Computed values

We ran DFT (PBEsol) on hcp Ru (under uniaxial strain of +1.5% in the [0001] direction) and found that its atomic volume is 13.4 Å³/atom. When unstrained Ru (P63/mmc) is measured, the volume is 13.55 Å³/atom (diffraction).

When BaSrCa4La2Ni2 [I4/mmm, tetragonal] is calculated with OFR2, the atomic volume is 35.6 Å³/atom.

We ran MACE-MPA-0 (machine-learned potential) on CaTi2S5 [C2, monoclinic] and found that its atomic volume is 21.8 Å³/atom.

We ran r2SCAN+D3(BJ) on Ti3S3Se2Te [R3, rhombohedral] (external pressure of 1 GPa) and found that its atomic volume is 20.9 Å³/atom.